DFT results

LDA run on rhombohedral TaIrCoAl (space group R3m), (110) plane strained biaxially by -2% finished: calculated energy band gap = 0.0 eV
HSE06+D3(BJ) run on monoclinic At2Br (space group C2) finished: calculated energy band gap = 1.4 eV
LDA run on YCoAl5 (space group P4/mmm), +2% uniaxial strain along [100] finished: calculated energy band gap = 0.0 eV
r2SCAN+D4 run on tetragonal CsKRb2Li4Te4 (space group I4mm) finished: calculated energy band gap = 2.9 eV
GW (G0W0@r2SCAN) run on triclinic BaCuAgSnS3Se (space group P1) finished: calculated energy band gap = 1.7 eV
DD-r2SCANH run on monoclinic Pb2SnI6 (space group C2/m) finished: calculated energy band gap = 3.1 eV
rev-vdW-DF2 run on rhombohedral Li7TaO6 (space group R3), (11-20) plane strained biaxially by -0.75% finished: calculated energy band gap = 4.6 eV
HSE06 run on hexagonal MgO (space group P6_3mc) finished: calculated energy band gap = 5.3 eV [observed: MgO (magnesia, Fm-3m): band gap = 7.8 eV]
HSE03 run on tetragonal ScNbSi (space group P4/nmm) finished: calculated energy band gap = 0.0 eV
mBEEF run on orthorhombic SrVNO2 (space group Ima2), in the unit cell of SrNbNO2 finished: calculated energy band gap = 1.6 eV
GW (G0W0@r2SCAN) run on tetragonal Cs4SeTe (space group P4/mmm) finished: calculated energy band gap = 3.2 eV
GGA-PBEsol run on B3 AlAs, biaxially strained by +1% in the (111) plane, cell otherwise fixed finished: calculated energy band gap = 1.3 eV [observed: unstrained AlAs (F-43m): band gap = 2.16 eV]
PBE0 run on Ca3SnF2 (space group Cmcm) finished: calculated energy band gap = 2.1 eV
HSEsol run on tetragonal MnIr8 (space group I4/mmm) finished: calculated energy band gap = 0.0 eV
AM05 run on hexagonal Zr4AsO2S (space group P-6m2) finished: calculated energy band gap = 0.0 eV
HSE06 run on orthorhombic Cd2HgZnSe4 (space group Amm2) finished: calculated energy band gap = 1.1 eV